Simulation summary

orthorhombic PbGeF8 (space group Cmmm)
functional: r²SCAN
volume: 13.0 Å³/atom

orthorhombic MnRuOs3 (space group Cmcm)
functional: r²SCAN
volume: 13.7 Å³/atom

monoclinic K2FeVO5 (space group P21)
functional: r2SCAN+U
volume: 18.3 Å³/atom

orthorhombic LaTaO4
functional: r²SCAN
volume: 13.7 Å³/atom
experiment: volume 13.72 Å³/atom (diffraction)

monoclinic NH2Cl3 (space group P21/m)
functional: r2SCAN+D4
volume: 17.5 Å³/atom

BaCoIO6 (space group C2/m)
functional: r2SCAN+U
volume: 14.2 Å³/atom

monoclinic GeTa2Te4 (space group C2/c)
functional: r²SCAN
volume: 28.0 Å³/atom

matteuccite (NaHSO4·H2O)
functional: r2SCAN+rVV10
volume: 10.3 Å³/atom
experiment: volume 10.83 Å³/atom (diffraction)